According to r²SCAN, the trigonal TaSiC₂(112̄0) surface [P3m1, no. 156] (t_film = 4.8 Å) has a density of states within about 0.2 eV of the Fermi energy of 0.209 states/eV per atom.
At the r²SCAN level, P substituting for C (next to 3 Si and 1 Sn) in Sn2Si3C4Ge [P3m1] (1 in 16) shows a substitutional energy of -0.5 eV.
At the LAK level, monoclinic WMo₃TeS₄Se₃ [Pm, no. 6] (remark: doubtful: it includes the strain energy of another functional's geometry) shows a mixing enthalpy with respect to Pm WMo₃S₅Se₃ and Pm WMo₃Te₅Se₃ of 0.350 meV atom⁻¹.
At the PET-OMAD-S (machine-learned potential) level, rhombohedral Cs₄SnTe₃S [R3m, no. 160] shows a volume of 46 A^3/atom.
At the rVV10 level, a two-dimensional structure of monoclinic SnGeSe₄ [C2/m, no. 12] (1 monolayer) shows an ionization energy of 5.8 eV.
According to vdW-DF-cx, the hexagonal ZrTiN₂(112̄0) surface [P6̄m2, no. 187] (t_film = 4.6 Å) (remark: doubtful: it includes the strain energy of another functional's geometry) has a surface energy of 3.1 J m-2.
At the r2SCAN+rVV10 level, the (10-10) surface of 2H-SiC [P63mc] (8.0 Å film, hydrogen-capped) shows an ionization energy of 5.2 eV.
According to GGA-PBE, orthorhombic HfV₂TiO₈ [Cmm2, no. 35] has a mass density of 5.728 g cm⁻³, a mean NN distance of 1.902 Å, a unit cell dimension a of 6.545 Å, a b of 6.668 Å, a c lattice constant of 6.062 Å and an average distance from V to its 6 nearest neighbors of 1.961 Å.
At the Tersoff (force field) level, the rhombohedral CSi₃(112̄0) surface [R3m, no. 160] (t_film = 10.2 Å) shows a surface energy of 1.3 J m-2.
At the PET-MAD-S 1.6 (machine-learned potential) level, the rhombohedral Ti₂CN(101̄0) surface [R3̄m, no. 166] (t_film = 5.2 Å) shows a surface energy of 3.9 J m-2.
According to PET-OMat-S (machine-learned potential), the B1 ZrN(001) surface (t_film = 4.6 Å) has a surface energy of 1.2 J m-2.
At the GGA-PBE level, VCo2Sn [Fm-3m] shows a unit cell dimension a of 6.018 Å, a mass density of 8.762 g cm⁻³, a mean NN distance of 2.606 Å and a minimum atomic pair distance r_min of 2.606 Å. In experiments on VCo2Sn (Fm-3m), a = 5.994 Å (diffraction).
At the r²SCAN level, the (010) surface of In4AlAs5 [Cm] (4.3 Å film) shows an ionization energy of 5.5 eV.
At the HSE level, a sheet of GaAlO3 [R3m] (1 layer) shows a calculated smallest valence-to-conduction band gap at the same k-point of 3.760 eV. Experiment gives GaAlO3 (alloy, R-3c) a band gap of 6.45 eV (film, XPS energy-loss onset).
According to PET-OMat-S (machine-learned potential), a nitrogen dopant on a carbon site (NC) in rhombohedral HfZrC₂ [R3̄m, no. 166] (1 out of 14) has a substitutional energy of -2.3 eV.
At the r²SCAN level, the NiAs-type NiBi(112̄0) surface (t_film = 4.1 Å) shows a density of states within about 0.4 eV of the Fermi energy of 0.517 states/eV per atom.